First-principles data

With r²SCAN, we obtain for Cd2HgSe2Te (#8) a ΔE_f of -0.53 eV per atom.

With HSE, we obtain for CsLi2RhCl6 (#148) (at 6 gigapascals) a computed bandgap of 3.73 eV.

Calculations on ZrNb4 (#166) with r²SCAN (remark: without LO-TO splitting) yield a highest phonon wavenumber at q = 0 (without LO–TO splitting) of 178 cm^-1.

Calculations on Fe3Ni3Sb2As (#174) with r²SCAN (remark: not the ground state) yield a near-Fermi-level density of states (DOS, window half-width ≈ 0.2 eV) of 0.644 states/eV per atom, a spin polarization near E_F of -28.52 % and a largest local spin magnetic moment μ_spin of 2.920 Bohr magnetons.

With DD-r2SCANH, we obtain for BeO (P63/m) (at 6 GPa) a computed minimum vertical band gap of 10.52 eV. Measurements on BeO (wurtzite, P63mc) at ambient pressure find a band gap of 10.5 eV (approximate value).

With GGA-PBEsol, we obtain for In2GaP3 (#36) (remark: doubtful) an average ε_∞ of 10.82, an average κ_L at 300 K of 31.49 W m⁻¹ K⁻¹, a Tr(κ_L)/3 at 300 K with zero isotopic mass variance of 32.09 W m⁻¹ K⁻¹ and a directionally averaged long-wavelength refractive index of 3.289.

With DFT-LDA, we obtain for RbCuO2 (Cmcm) a mean atomic volume of 18.1 Å^3/atom. Experimentally, it has a volume of 19.50 Å³/atom (diffraction).

With SevenNet-0 (machine-learned potential), we obtain for CuLi (#221) (remark: without LO-TO splitting) a highest phonon wavenumber at q = 0 (without LO–TO splitting) of 305 cm^-1.

Calculations on Mg6Si2N (#225) with HSE (remark: doubtful: it includes the strain energy of another functional's geometry) yield a ΔE_f of -0.24 eV per atom.

Calculations on InWO4 (#65) with MACE-MPA-0 (machine-learned potential) (remark: doubtful: it relaxed to a cell whose proportions differ from the given one's by over 8%) yield an isotropic shear modulus μ (Hill approximation) of 74.83 GPa, an aggregate Young's modulus Y (VRH) of 197.4 GPa, a Poisson's ratio from the Hill-averaged bulk and shear moduli of 0.319, a longitudinal sound velocity v_l (polycrystalline) of 5.973 km s⁻¹, a S-wave velocity of the polycrystalline material of 3.080 km s⁻¹ and a Debye temperature from elastic wave velocities of 439.8 K.

Calculations on Hf2ZrSe2Te4 (#156) (+1.6% [11-20] uniaxial strain, lateral dimensions fixed) with HSE06+D3(BJ) yield a near-Fermi-level density of states (DOS, window half-width ≈ 0.2 eV) of 0.124 states/eV per atom, an energy difference ΔE with respect to the unstrained lattice of 2.093 meV per atom and a uniaxial stress (tension positive) of 1.610 GPa.

With DFT-LDA, we obtain for CsRb2K3TeS2Se3 (P1) a m_e* of 0.39 mₑ.

Calculations on Ag2CdSnS3Se (#8) with vdW-DF3-opt1 yield a mean atomic volume of 24.8 Å^3/atom.

With PET-OMat-S (machine-learned potential), we obtain for ordered SnS1.5Se0.25Te0.25 (#160) a compression modulus of 35 GPa.

With PET-OMat-S (machine-learned potential), we obtain for NbNi2Cu (#123) (remark: without LO-TO splitting) a highest phonon wavenumber at q = 0 (without LO–TO splitting) of 237 cm^-1.

Calculations on Ti2GaO (R3m) with HSE yield a near-Fermi-level density of states (DOS, window half-width ≈ 0.2 eV) of 0.520 states/eV per atom and an average Fermi velocity of 2.789 10⁵ m/s.